First-principles data

Ti3Pt (space group Pm-3n), +2% equibiaxial strain in (111); DFT-r2SCAN; lattice constant a 5.052 Å; density 8.731 g/cm³; mean distance to the nearest neighbour 2.589 Å; shortest distance from Pt to its first shell of neighbours 2.776 Å; longest distance from Pt to its first shell of neighbours 2.872 Å; strain normal to the (111) plane -2.248 %; vs measured: unstrained Ti3Pt (A15, Pm-3n): a = 5.033 Å
2H-VS2 (space group P63/mmc); r2SCAN+D3(BJ); lattice constant a 3.168 Å; lattice constant c 12.06 Å; density 3.647 g/cm³; mean distance to the nearest neighbour 2.351 Å
Zn2SnSe4 (space group I-42m); DFT-HSE06; lattice constant a 5.729 Å; lattice constant c 11.20 Å; density 5.109 g/cm³; mean distance to the nearest neighbour 2.489 Å; mean distance from Se to its 3 nearest neighbours 2.502 Å
Sb2Se2Te (space group R3m); r2SCAN+rVV10; lattice constant a 4.118 Å; lattice constant c 29.57 Å; density 6.070 g/cm³; mean distance to the nearest neighbour 2.907 Å; vs measured: a = 4.112, c = 29.495 Å (diffraction)